Computed values

HSE06 predicts that a neutral O vacancy (VO) in TaAlPb2O6 (R-3) (supercell of 40 atoms) has a computed energy gap between occupied and unoccupied states of 1.619 eV.

r2SCAN gives a neutral N self-interstitial (N_i) in Nb4Ta2CN5 (P-6m2) (relative to the pure elements, supercell of 48 atoms) an energy of formation of 2.60 eV.

r2SCAN+rVV10 predicts that N substituting for O (site 1 of 3) in YCrO4F (C2/m) (1 in 16) has a net spin magnetization integrated over the cell of 1 μ_B and a maximum site-projected spin moment of 0.585 μ_B.

MACE-MPA-0 (machine-learned potential) gives BeMnTe2 (Cm) (remark: not the ground state; doubtful: the cell and its end members may not have kept one structure) a formation energy referenced to the F-43m phases of BeTe and MnTe of 53.28 meV per atom.

HSE06 gives SnAg2Te3(100) surface (Cmc21) (13.5 Å thin film) an electron affinity of 4.17 eV.

LDA gives Ni2CeGe2 (I4/mmm) a mean density of states in a window of roughly ±0.4 eV centred on EF of 2.034 states/eV per atom and a maximum site-projected spin moment of 0.000 μ_B.

r2SCAN predicts that In2Ni2Ca (P-1) has a Debye temperature (elastic) of 251.8 K.

SevenNet-0+D3(BJ) (machine-learned potential) gives K4H3F (I4/mmm) a Voigt–Reuss–Hill shear modulus of 12.60 GPa, a VRH-averaged elastic modulus E of 32.55 GPa, an elastic modulus C11 of 48.93 GPa, an elastic modulus C12 of 14.71 GPa, an elastic modulus C13 of 14.64 GPa and an elastic modulus C33 of 48.59 GPa.

vdW-DF-cx predicts that Ge substituting for N (site 2 of 2) in orthorhombic ZnSiN2 (Pna21) (1 in 16) has a computed largest energy gap near the Fermi level of 1.343 eV and a computed energy gap between occupied and unoccupied states of 0.121 eV.

PBEsol gives IrV8 (I4/mmm) (remark: without LO-TO splitting) an ω_max(Γ) of 342 cm⁻¹.

r2SCAN predicts that Lu replacing Ba (LuBa) in RuBa2N2 (I4/mmm) (1 of 10 replaced) has an a of 4.162 Å, a c lattice constant of 12.60 Å, a mean dopant-site bond length (CN = 5) of 2.328 Å and an atomic volume change ΔΩ/Ω0 of -3.842 %.

PBEsol gives a neutral Bi interstitial in BaOsBiO6 (P312) (27-atom cell, from the pure elements) (remark: doubtful) an energy of formation of 1.58 eV.

PBEsol predicts that Sc8FeRu3Pd4 (I4/mmm) has a formation energy referenced to the P4/mmm phases of Sc2RuPd and Sc2FePd of 2.224 meV per atom.

HSE06 gives Ti replacing Ta (TiTa) in W7Ta (P-4m2) (1 of 4 replaced) (remark: doubtful: it includes the strain energy of another functional's geometry) a substitution energy of 0.10 eV.

PBEsol predicts that Mn substituting for V (site 1 of 5) in V11Ru (C2/m) (1 in 22) has a substitution energy of -0.61 eV.

BEEF-vdW predicts that Mo3Ti(010) surface (Immm) (8.8 Å thin film) (remark: doubtful: it includes the strain energy of another functional's geometry) has a specific surface energy of 2.68 J/m2.

HSE12 gives GaMg(11-20) surface (P-6m2) (6.3 Å thin film) a computed band gap of 0.00 eV.

HSEsol+SOC gives InAuPd(11-20) surface (R-3m) (6.6 Å thin film) a computed band gap of 0.00 eV.

LDA+U gives NiZn2Ba3O6 (C2) a total magnetic moment per atom of 0.17 Bohr magnetons per atom.

vdW-DF2 gives Ga2InAlO6 (P31) (remark: doubtful: it includes the strain energy of another functional's geometry) a formation energy referenced to the P61 phases of InGaO3 and AlGaO3 of 23.45 meV per atom.

r2SCAN+rVV10 predicts that ThCs2Cl6(111) surface (Fm-3m) (18.5 Å thin film) has an electron affinity of 2.01 eV.

r2SCAN gives Sr replacing Ti (SrTi) in delta′-Ti2N (I41/amd) (1 of 20 replaced) a mean density of states in a window of roughly ±0.4 eV centred on EF of 0.534 states/eV per atom.

In experiments on NiSe2 (Pnnm), a = 4.89, b = 5.96, c = 3.67 Å (X-ray powder diffraction, on the paper's own axes) and the density is 6.72 g/cm³ (kullerudite, calculated from cell, X-ray). r2SCAN gives marcasite-type NiSe2 (Pnnm) an a of 4.892 Å, a lattice parameter b of 6.000 Å, a c lattice constant of 3.652 Å, a density of 6.712 g/cm³, a mean distance to the closest neighbouring atom of 2.439 Å and a minimum distance between any two atoms of 2.439 Å.

HSE12s gives InAu2(101) surface (I4/mcm) (9.1 Å thin film) (remark: doubtful: it includes the strain energy of another functional's geometry) a specific surface energy of 0.70 J/m2.

HSE06 predicts that the (110) surface of Fe5Pt4Pd (P4/mmm) (3.8 Å film) has a computed band gap of 0.00 eV.

r2SCAN gives AlWTa2C2 (P3m1) an a of 3.074 Å and a c lattice constant of 18.99 Å.

optB86b-vdW predicts that Rh replacing W (RhW) in wolframite-type WMgO4 (1 of 8 replaced) has a net spin magnetization integrated over the cell of 3 μ_B and a maximum site-projected spin moment of 1.244 μ_B.

r2SCAN gives Bi3Nb12Sb (Fm-3) a formation enthalpy of -0.12 eV atom⁻¹.

PBEsol gives Pt substituting for Si in stishovite (SiO2) (P42/mnm) (1 in 16) a substitution energy of 7.61 eV.

HSE06 gives PtLaAs(11-20) surface (P-6m2) (10.8 Å thin film) an E_vac − EF of 3.69 eV.

PBEsol gives Mo replacing Fe (MoFe) in CuFeGe4 (Fmmm) (1 of 4 replaced) a substitution energy of 0.81 eV.

r2SCAN predicts that Pd2PtFe9(0001) surface (P-3m1) (12.7 Å thin film) has a total magnetic moment per atom of 2.26 Bohr magnetons per atom.